DFT results

SCAN gives monoclinic Ti3O5(OH)2 in C2/m a formation energy from the elements of -2.7 eV atom⁻¹.
Measurements on GdAg2 (I4/mmm) find a = 3.728, c = 9.296 Å (MoSi2 type, X-ray diffraction). r2SCAN+D3 gives tetragonal GdAg2 in I4/mmm a length of lattice vector a of 3.710 angstrom and a c of 9.254 angstrom.
r²SCAN gives orthorhombic Na2W2O7 in Cmce (remark: of the electrons alone, at long wavelengths) a refraction index of 1.76 and a n_max − n_min of 0.200.
When NdTe2 (P4/nmm) is measured, the volume is 29.30 Å³/atom (diffraction). GGA-PBE predicts that tetragonal NdTe2 in P4/nmm has a mean atomic volume of 31 A^3/atom.
In experiments on NaMgF3 (Pnma), the volume is 11.15 Å³/atom (4 K, diffraction). MS2 predicts that neighborite (NaMgF3) has a mean atomic volume of 11 A^3/atom.
Experimentally, YbPO4 (I41/amd) has a formation enthalpy of -1937 kJ/mol (powder, 298 K, oxide-melt drop solution calorimetry). vdW-DF3-opt2 predicts that zircon-type YbPO4 has a formation energy from the elements of -2.9 eV atom⁻¹.
LDA predicts that NaV2O5 in Pmmn has a formation energy from the elements of -2.6 eV atom⁻¹.
G0W0 from r2SCAN gives Cs2AgBiCl6 double perovskite in Fm-3m (on the r2SCAN+rVV10 structure) a computed minimum vertical gap between the valence and conduction bands of 4.56 eV.
Measurements on Mo2N (I41/amd) find a = 4.204 Å (β, tetragonal). r²SCAN predicts that beta-Mo2N has a length of lattice vector a of 4.258 angstrom and a c of 7.913 angstrom.
Experiment gives HoMnO3 (P63cm) a volume of 12.43 Å³/atom (diffraction). r2SCAN+rVV10 gives HoMnO3 in P63cm a mean atomic volume of 12 A^3/atom.
HSE gives CaNb2O6 in Pbcn (on the r2SCAN structure) a computed band gap Eg of 5.3 eV.
Experiment gives Sc5Si3 (P63/mcm) a formation enthalpy of -719.1 kJ/mol (solute-solvent drop calorimetry at 1473 K). HSEsol gives hexagonal Sc5Si3 in P6_3/mcm a formation energy from the elements of -0.9 eV atom⁻¹.
Experiment gives KH (Fm-3m) a formation enthalpy of -57.8 kJ/mol, or -0.3 eV/atom (298 K, standard heat of formation). GGA-PBEsol gives cubic KH in Fm-3m a formation energy from the elements of -0.2 eV atom⁻¹.
PET-MAD (a learned potential that was trained on r2SCAN), at its own relaxed structure and not DFT's predicts that Fe2P-type Pt2Ge in P-62m has a mean atomic volume of 16 A^3/atom.
Measurements on ZnF2 (P42/mnm) find a highest zone-centre phonon of 522 cm⁻¹ (polarized Raman scattering at room temperature). OFR2 gives rutile-type ZnF2 (remark: without LO-TO splitting) a highest phonon wavenumber at q = 0 (without LO–TO splitting) of 514 cm⁻¹.
In the lab, Zn2In2S5 (R3m) shows a = 3.85, c = 46.27 Å (IIIa, 300 K). HSE predicts that Zn2In2S5 in R3m has a length of lattice vector a of 3.897 angstrom and a c of 45.756 angstrom.
Measurements on OsSi (P213) find a = 4.729 Å (cubic FeSi type, 300 K). HSE predicts that FeSi-type OsSi in P2_13 has a length of lattice vector a of 4.735 angstrom.
In the lab, CuInTe2 (I-42d) shows a bulk modulus of 36 GPa. HSEsol predicts that tetragonal CuInTe2 in I-42d has a compression modulus of 52 GPa.
In experiments on Ca3WO6 (P21/c), a = 5.546, b = 5.809 Å (powder X-ray diffraction, on the paper's own axes). LDA gives Ca3WO6 in P21/c a length of lattice vector a of 5.435 angstrom, a unit-cell edge length b of 5.738 angstrom, a c of 9.518 angstrom and a ∠(a, c) of 124.38 degrees.
In the lab, PbTe (Fm-3m) shows a bulk modulus of 41.1 GPa (single crystal, 303.2 K, from single-crystal elastic constants). HSE gives rock-salt PbTe in Fm-3m a compression modulus of 42 GPa.
r2SCAN+D4 gives Nb2CAs MAX phase in P6_3/mmc an elastic tensor component C33 of 379 GPa, an elastic tensor component C44 of 175 GPa and an elastic tensor component C66 of 117 GPa.
Measurements on V5Si3 (I4/mcm) find a = 9.431, c = 4.756 Å (tetragonal). B3LYP gives tetragonal V5Si3 in I4/mcm a length of lattice vector a of 9.388 angstrom and a c of 4.724 angstrom.
r2SCAN+D3 predicts that heazlewoodite (Ni3S2) has a magnetization M of 0.0 μB/atom.
revPBE+D3 gives BaSO4 in Pnma an elastic tensor component C33 of 98.0 GPa, an elastic tensor component C44 of 6.9 GPa and an elastic tensor component C66 of 21.4 GPa.